First-principles data

With DFT (PBE), we obtain for a neutral Sn vacancy in ilmenite-type MnSnO3 (space group R-3) (40-atom cell, from the pure elements) a formation energy of 1.5 eV. With DFT (PBE), we obtain for nitrogen on the oxygen site in scheelite HfGeO$_4$ (1 out of 16) a net spin moment of the cell of 1 μB and a largest spin moment on one atom of 0.756 μB. Calculations on monoclinic LiBO$_2$(010) (4.4 Å thin film) with DFT (PBEsol) yield an ionization potential of 7.5 eV. With vdW-DF-cx, we obtain for Al4PAs2Sb (space group P3m1) a calculated band gap of 0.6 eV. Calculations on Al$_2$AsSb(11$\bar{2}$0) (space group P3m1) (8.4 Å thin film) with DFT (r2SCAN) yield a surface energy of 0.6 J/m². With rigid-ion Morse (force field), we obtain for GeZrO$_4$(010) (space group P2$_1$/m) (7.4 Å thin film) a surface energy of 1.4 J/m². With DFT (PBEsol), we obtain for B$_4$N$_3$P(11$\bar{2}$0) (space group P3m1) (4.0 Å thin film) a calculated smallest direct gap of 0.201 eV. Calculations on the neutral zirconium self-interstitial in ZrHfO$_4$ (space group P$\bar{4}$m2) (24-atom cell, μ$_i$ = μ$_i$(pure element)) with WC (remark: doubtful: it includes the strain energy of another functional's geometry) yield a formation energy of 3.3 eV. Calculations on a (0001) slab of Ti (~14 Å thick, outermost Ti replaced by Ag) with DFT (PBEsol) yield a work function of 3.9 eV. Calculations on N substituting for O (site 5 of 5) in SiO2 (space group C2) (6.25% N) with DFT (r2SCAN) yield a lattice constant a of 6.858 Å, a lattice constant b of 7.606 Å, a lattice constant c of 6.837 Å, a mean distance from the doped site to its 2 nearest neighbours of 1.680 Å and a change in volume per atom of 1.360 %. Calculations on B1 HfC(001) (7.0 Å thin film) with DFT (PBE) yield a density of states within about 0.2 eV of the Fermi level of 0.165 states/eV per atom. With PBE0, we obtain for GaAlS3 (space group Cm) a calculated band gap of 3.0 eV. Calculations on TiZrPb$_2$O$_6$ (space group I4mm) with DFT (r2SCAN) yield a mean electronic relative permittivity of 6.018, a long-wavelength refractive index (mean over directions) of 2.453 and a birefringence (extraordinary less ordinary index) of -0.051. Experimentally, PbZr0.5Ti0.5O3 (alloy, P4mm) has a refractive index of 2.54 (film, ellipsometry at 633 nm). Experimentally, PbZr0.5Ti0.5O3 (perovskite, P4mm) has an electronic permittivity of 5.64 (film, spectroscopic ellipsometry). With PBE+D3(BJ), we obtain for a neutral hafnium vacancy defect in ZrHf$_2$Se$_6$ (space group P$\bar{3}$m1) (36 atoms per supercell) a mean outward shift of the defect site's first shell of neighbours of -0.053 Å and a largest shift of a host atom of 0.087 Å. Calculations on GeSb2Se2Te2 (space group R3m) with optB88-vdW yield a volume of 30 Å³ per atom. Calculations on fluorine on the oxygen site in CuLi$_2$O$_2$ (space group Immm) (25% F doping) with DFT (r2SCAN) yield a net spin moment of the cell of 1 μB and a largest spin moment on one atom of 0.350 μB. With PET-MAD-S 1.6+D3(BJ) (machine-learned potential), we obtain for 6H-ZnS a formation energy of -1.1 eV per atom. Measurements on ZnS (zinc blende, F-43m) find a formation enthalpy of -1.05 eV/atom (298 K). Calculations on FeNi(11$\bar{2}$0) (space group P$\bar{6}$m2) (4.9 Å thin film) with DFT (PBE) yield a net magnetic moment of 1.8 μB per atom. Calculations on AlSc$_3$N$_4$(11$\bar{2}$0) (space group R$\bar{3}$m) (7.8 Å thin film) with hybrid DFT (HSE06) yield a calculated smallest direct gap of 1.327 eV. Calculations on Nb$_2$BP (space group P6$_3$/mmc) with DFT (PBE) yield a formation energy of -0.9 eV per atom. Calculations on SnGe$_2$(100) (space group C2/m) (12.6 Å film with H-terminated surfaces) with PBE+D3(BJ) yield an ionization potential of 4.4 eV. With SevenNet-0 (machine-learned potential), we obtain for Cl substituting for N (next to 4 Hf, 1 Nb and 1 Zr) in Hf2ZrNbN4 (space group Cmmm) (1 in 16) a substitution energy of 3.0 eV. With DFT (PBEsol), we obtain for arsenic on the oxygen site (next to 3 Si) in SnSi$_3$O$_8$ (space group Cmmm) (1 out of 32) a calculated widest gap near the Fermi level of 1.476 eV and a calculated gap between filled and empty levels of 0.594 eV. With rev-vdW-DF2, we obtain for GaInSSe (space group R3m) a mean electron effective mass of 0.11 electron masses.